Calculated properties

Q: What does PBEsol give for Ga4PAsSb2 in Amm2, No. 38?
A: The volume is 24.8 Å³ per atom.

Task: estimate the r²SCAN result for Au7LaO12 in Im-3, No. 204.
Answer: density 11.21 g/cm³, mean distance to the nearest neighbour 2.095 Å, lattice constant a 7.970 Å and mean distance from the Au site to its first shell of neighbours 2.113 Å

Task: estimate the r2SCAN+rVV10 result for NiSe2 in Pa-3.
Answer: lattice constant a 5.887 Å, density 7.054 g/cm³, mean distance to the nearest neighbour 2.446 Å and shortest distance from Ni to another atom 2.446 Å
When NiSe2 (Pa-3) is measured, a = 5.96 Å (powder) and the density is 6.72 g/cm³ (pyrite, powder, 298 K, pycnometry).

Q: What does HSE06 give for V4AlSn in I422 (remark: without LO-TO splitting)?
A: The top optical phonon is 455 cm⁻¹.

Task: estimate the HISS result for AuTa4 in I4/m, No. 87.
Answer: density of states within about 0.2 eV of the Fermi level 0.651 states/eV per atom

Task: estimate the HSE12 result for Se (selenium) in C222_1, No. 20.
Answer: calculated smallest direct gap 2.302 eV and hole mass (harmonic mean over directions) 0.851 m_e
In the lab, Se (P3221) shows a smallest direct gap of 1.95 eV (at an unstated temperature). In the lab, Se (trigonal, P3121) shows a hole mass of 1.4 m_e (density-of-states).

Q: What does HSE12 give for Cd3Hg2Se4Te in Imm2, No. 44 (under biaxial strain of +1% in the (100) plane)?
A: The calculated band gap is 0.85 eV.

Q: What does PBEsol give for Ga3AlO6 in R3, No. 146?
A: The calculated smallest direct gap is 3.481 eV.
Experimentally, Al0.5Ga1.5O3 (alloy, monoclinic beta, C2/m) has a band gap of 5.15 eV (film, XPS energy loss onset).

Q: What does LDA give for beta-cristobalite silica in I-42d, No. 122 (under biaxial strain of -1.2% in the (100) plane)?
A: The volume is 12.7 Å³ per atom.
In experiments on unstrained SiO2 (P3221), the volume is 12.56 Å³/atom (298 K, diffraction).

Q: What does PBEsol give for GaMo3Nb3Ge in R3, No. 146?
A: The density of states within about 0.2 eV of the Fermi level is 0.653 states/eV per atom, the shear modulus (Hill average) is 109.3 GPa, the Young's modulus (Hill average) is 280.9 GPa, the elastic constant C11 is 358.8 GPa, the elastic constant C12 is 141.5 GPa and the elastic constant C13 is 155.4 GPa.

Task: estimate the r²SCAN result for TiAl2BaO6 in R-3, No. 148 (ordering with R-3 symmetry, 33% of pairs unlike).
Answer: volume 13.7 Å³ per atom

Task: estimate the HSE06 result for Pt4CdCa2Ge3 in P-4m2, No. 115 (remark: without LO-TO splitting).
Answer: top optical phonon 249 cm⁻¹